First-principles data

Formula & Space group & Theory & Formation energy [eV per atom] & lab value \\
\hline
AlCr2VO6 & R3 & r²SCAN+rVV10 & -2.74 & - \\
Nd3Pt7Sb4 & C2/m & DFT (r2SCAN) & -0.97 & - \\
Cs2SiF6 & P63mc & DFT (r2SCAN) & -3.42 & Cs2SiF6 (Fm-3m): formation enthalpy -2801 kJ/mol (298 K) \\
SiHClF$_2$ & Cmc2$_1$ & optB86b-vdW & -1.95 & - \\
Cs2NiO3 & C2/c & DFT (r2SCAN) & -1.17 & - \\
BaGaGeH & P3m1 & hybrid DFT (HSE06) & -0.57 & - \\
cesium thallium oxide (CsTlO$_2$) & P6$_3$/mmc & r²SCAN+rVV10 & -1.15 & - \\
molybdenum beryllium boride (Mo$_4$BeB$_3$) & I4/mcm & DFT-PBE & -0.35 & - \\
Li$_2$VPO$_4$F$_2$ & P-1 & r²SCAN+U & -2.80 & - \\
vanadium oxide (VO$_2$) & P2$_1$/c & DFT-PBE & -2.25 & formation enthalpy -342 kcal/mol for V2O4 (298 K) \\
CaTl2Pb2 & C2/m & r²SCAN+rVV10 & -0.26 & - \\
BaAlGeBi & I4/mmm & DFT-PBE & -0.48 & - \\
rubidium bismuth selenide (RbBiSe$_2$) & R-3m & DFT-PBE & -0.79 & - \\
Y(HCO$_2$)$_3$ & R3m & DFT (r2SCAN) & -1.54 & - \\
ordered HfI$_{0.5}$Cl$_{2.5}$ & Amm2 & r²SCAN+rVV10 & -1.84 & - \\
Ag2P2O7 & C2/m & DFT (r2SCAN) & -1.56 & - \\
calcium lanthanum antimonide (CaLa$_2$Sb$_2$) & P4/mbm & DFT (r2SCAN) & -1.27 & - \\
Li$_3$MgPd$_4$Bi$_2$ intermetallic & R3m & DFT (r2SCAN) & -0.44 & - \\
Ca2YTe3 & P63/mcm & DFT-PBE & -1.50 & - \\
Cs2CaYBr6 & R3m & r²SCAN+rVV10 & -2.10 & - \\
BeAlB & P-3m1 & DFT (r2SCAN) & -0.06 & - \\
rock-salt PrN & - & DFT-PBE & -1.24 & formation enthalpy -321.3 kJ/mol (powder, 298 K, oxide melt solution calorimetry) \\
YO$_3$H$_3$ & P2$_1$ & r²SCAN+rVV10 & -2.12 & YO3H3 (P63/m): formation enthalpy -1435 kJ/mol (298 K) \\
CsTlCdBr4 & Ama2 & DFT-PBE & -1.17 & - \\